We ran HSE06 on keatite (O2Si) (applied [001]–[110] shear of +1.2%) and found that its calculated smallest direct gap is 7.495 eV. Measurements on unstrained O2Si (P42/mnm) find an optical gap of 8.75 eV (single crystal, 290 K, optical absorption threshold).
We ran HSE06 on Ca5P8 (C2/m) (+1% biaxial strain in the (001) plane) and found that its calculated smallest direct gap is 1.990 eV, its hole effective mass mh* harmonically averaged over directions is 0.692 m0, its E_strain is 1.578 meV atom⁻¹ and its mean in-plane stress (negative in compression) is 1.198 GPa.
When HgF (mercury fluoride) (#139) (at p = 0.5 GPa) is calculated with evGW0@PBEsol, the calculated smallest direct gap is 4.169 eV.
We ran HSE06 on the Ru-In compound RuIn3 (#136) and found that its calculated smallest direct gap is 1.079 eV.
When BiLuO7Si2 (#5) is calculated with B3PW91, the calculated smallest direct gap is 5.330 eV and the median ħω of optical transitions is 11.15 eV.
We ran HSE06+D3 on Cl5N2P (#1) and found that its calculated smallest direct gap is 4.479 eV.
We ran HSE06 on AlAsGaP (#25) (+2.25% isotropic strain within the (100) plane) and found that its calculated smallest direct gap is 2.035 eV.
When Cd2O8SiSn2 (#12) (at p = 5 GPa) is calculated with PBEsol, the calculated smallest direct gap is 1.117 eV.
We ran revM06 on Cd3Hg3S3Se2Te (#8) and found that its calculated smallest direct gap is 1.802 eV.
When CaSnCl4 (C2/m) is calculated with rev-vdW-DF2, the calculated smallest direct gap is 3.024 eV.
We ran PBE0 on La3YLu2O9 (P3m1) (+0.5% uniaxial strain along [0001]) and found that its calculated smallest direct gap is 6.299 eV.
When GeSi2Sn (#25) is calculated with TASK, the calculated smallest direct gap is 0.786 eV.
We ran DD-RSH-CAM on K2Li2HfS4 (potassium lithium hafnium sulfide) (#12) (applied [010]–[001] shear of +3.38%) and found that its calculated smallest direct gap is 3.223 eV.
We ran HSE06 on GeLi2S4Sn (#8) and found that its calculated smallest direct gap is 2.865 eV.
We ran HSE06 on K2BaTa2O7 (potassium barium tantalum oxide) (#139) and found that its calculated smallest direct gap is 3.940 eV and its hole effective mass mh* harmonically averaged over directions is 1.637 m0.
We ran PBE0 on TiSn2PtSe8 (titanium tin platinum selenide) (#10) (at the lattice parameters of ZrSn2PtSe8) and found that its calculated smallest direct gap is 1.349 eV.
We ran r2SCAN+rVV10 on WMo2Se4Te2 (P3m1) and found that its calculated smallest direct gap is 0.683 eV.
We ran MS2 on Ca4Hf3O10 (I4/mmm) and found that its calculated smallest direct gap is 4.213 eV.
We ran r2SCAN0 on Ga2Al3P5 (gallium aluminum phosphide) (#8) (+1.5% [100] uniaxial strain) and found that its calculated smallest direct gap is 3.596 eV and its median ħω of optical transitions is 6.434 eV.
We ran evGW@r2SCAN on HfAl2F8 (C2/m) (+2% biaxial strain in the (010) plane) and found that its calculated smallest direct gap is 7.709 eV.
We ran HSE06 on Cu2ZnSiS4 (Pc) (-4.5% biaxial strain in the (001) plane, other dimensions held) and found that its calculated smallest direct gap is 3.252 eV, its E_strain is 50.29 meV atom⁻¹ and its mean in-plane stress (negative in compression) is -10.68 GPa. When unstrained Cu2ZnSiS4 (wurtz-stannite, Pmn21) is measured, the smallest direct gap is 3.32 eV (300 K).
We ran HSE06 on AgHF2 (P63/mmc) (+0.8% biaxial strain in the (0001) plane) and found that its calculated smallest direct gap is 3.726 eV, its E_strain is 0.195 meV atom⁻¹ and its mean in-plane stress (negative in compression) is 0.265 GPa.
When C2N2S2Se (#62) (at p = 1 GPa) is calculated with GW (G0W0@HSE06), the calculated smallest direct gap is 4.711 eV.
When A-La2O3 (applied [0001]–[1-100] shear of +2.4%) is calculated with PBEsol, the calculated smallest direct gap is 3.866 eV. Experimentally, La2O3 (C-form, Ia-3) has an optical gap of 5.6 eV (film, onset of strong absorption, UV absorption edge).